Q: What does r2SCAN+rVV10 give for Li4RhH5 (I4/m, #87)?
A: The volume per atom is 7.8 Å³ per atom.
Experiment gives Li4RhH5 (Cmcm) a volume of 7.78 Å³/atom (diffraction).

Q: What does r2SCAN meta-GGA give for LiNi2Ga3 (P4/mmm, #123)?
A: The ρ is 7.41 g cm⁻³, the energy relative to competing phases is 73 meV per atom, the cohesive energy is 3.57 eV/atom and the Fermi-level density of states is 0.25 per eV per atom.